Br3Ti [R-3] by PBE+D3(BJ) -> volume 26.5 Å³ per atom; vs observed: volume 28.21 Å³/atom (diffraction)
Ni2GeSi [Pmm2] by DFT (PBE) -> volume 12.6 Å³ per atom
AgBiK2 [Cmcm] by PBE+D3(BJ) -> volume 33.7 Å³ per atom; vs observed: AgBiK2 (C2221): volume 35.01 Å³/atom (diffraction)
Hf2CN [P4/mmm] by r2SCAN meta-GGA -> volume 11.9 Å³ per atom
Al5Mo [P6322] by DFT (PBEsol) -> volume 15.2 Å³ per atom; vs observed: volume 15.43 Å³/atom (diffraction)
Fe2MnNi3 [P2/m] by MEAM (force field) -> volume 11.6 Å³ per atom
ordered Hf0.25Ti0.75N [C2/m] by PET-OMAD-S (machine-learned potential) -> volume 9.9 Å³ per atom
ordered W0.5Mo0.5O3 [Imma] by DFT-LDA -> volume 13.6 Å³ per atom
B2Ga4PSb5 [P1] by PET-MAD-S 1.6 (machine-learned potential) -> volume 23.2 Å³ per atom
HfW3O8 [C2/m] by DFT (PBEsol) -> volume 11.4 Å³ per atom
HgSr [R-3m] by DFT (PBEsol) -> volume 30.1 Å³ per atom; vs observed: HgSr (Pm-3m): volume 30.16 Å³/atom (diffraction)
chalcopyrite-type Sb2SnZn by r2SCAN meta-GGA -> volume 31.6 Å³ per atom